Within DFT-PBE, NaSb [P4/mmm] is found to have a density of states within about 0.2 eV of the Fermi level of 0.301 states/eV per atom and a mean Fermi velocity of 11.78 10⁵ m/s.
Experiment gives AuFe (P4/mmm) an ordered moment of 2.5 μB (film, for Fe). Within DFT-PBE, AuFe [R-3m] is found to have a density of states within about 0.2 eV of the Fermi level of 0.944 states/eV per atom, a mean Fermi velocity of 3.671 10⁵ m/s, a spin polarisation near the Fermi level of -69.77 % and a largest spin moment on one atom of 2.885 μB.
Within DFT (r2SCAN), CaPd₅ [P6/mmm] (under biaxial strain of -0.8% in the (0001) plane) is found to have a density of states within about 0.2 eV of the Fermi level of 0.831 states/eV per atom, an energy relative to the unstrained cell of 1.568 meV/atom and a mean in-plane stress, positive in tension of -1.764 GPa.
A 2D slab of Ga₂SeTe₂ (lattice fixed to that of Sb₂SeTe₂) was studied in DFT-PBEsol (remark: doubtful), where its density of states within about 0.2 eV of the Fermi level equals 0.670 states/eV per atom.
ordered NiGe₀.₅Si₀.₅ [Pmn2₁] was studied in DFT-PBEsol, where its density of states within about 0.2 eV of the Fermi level equals 0.258 states/eV per atom.
ZrSi [P6₃/mmc] (under biaxial strain of -0.8% in the (0001) plane) was studied in DFT (LDA) (remark: doubtful: the k-mesh, or the interpolation on it, may be too coarse), where its density of states within about 0.2 eV of the Fermi level equals 0.374 states/eV per atom and its mean Fermi velocity equals 3.941 10⁵ m/s.
Pt₅TlSi [P4/mmm] (under biaxial strain of +2.25% in the (001) plane) was studied in AM05, where its density of states within about 0.2 eV of the Fermi level equals 0.565 states/eV per atom.
LiTiPt2 [Fm-3m] was studied in SCAN, where its density of states within about 0.2 eV of the Fermi level equals 0.559 states/eV per atom and its mean Fermi velocity equals 5.713 10⁵ m/s.
V2AlC MAX phase [P63/mmc] (-1.2% uniaxial strain along [11-20]) was studied in DFT (LDA), where its density of states within about 0.2 eV of the Fermi level equals 0.531 states/eV per atom, its energy relative to the unstrained cell equals 1.766 meV/atom and its uniaxial stress, positive in tension equals -4.043 GPa.
Nb₂VN₃ [P3̄m1] (pressure: 1.5 GPa) was studied in PW91, where its density of states within about 0.2 eV of the Fermi level equals 0.604 states/eV per atom.
Nb₂V₂CN₃ [Cm] ([001] axis strained uniaxially by -1%) was studied in DFT-PBEsol, where its density of states within about 0.2 eV of the Fermi level equals 0.456 states/eV per atom.
HfLu [P6̄m2] was studied in DFT-PBEsol, where its density of states within about 0.2 eV of the Fermi level equals 1.181 states/eV per atom and its mean Fermi velocity equals 3.056 10⁵ m/s.
Within DFT-PBE, Co₃NiSi₄ [R3] is found to have a density of states within about 0.2 eV of the Fermi level of 0.390 states/eV per atom.
Within DFT (r2SCAN), TiMoSi2 [Pmm2] (+0.75% biaxial strain in the (001) plane) is found to have a density of states within about 0.2 eV of the Fermi level of 0.415 states/eV per atom, a mean Fermi velocity of 5.770 10⁵ m/s, an energy relative to the unstrained cell of 1.516 meV/atom and a mean in-plane stress, positive in tension of 2.387 GPa.
Ti₃VAl₂C₂ [P3m1] (under biaxial strain of +2% in the (0001) plane) was studied in DFT (r2SCAN) (remark: doubtful: the average over energy may be far from the value at the Fermi level itself, and can even change the other way), where its density of states within about 0.2 eV of the Fermi level equals 0.435 states/eV per atom.
diamond-cubic Ge [Fd3̄m] was studied in DFT (LDA) (remark: doubtful), where its density of states within about 0.2 eV of the Fermi level equals 0.017 states/eV per atom.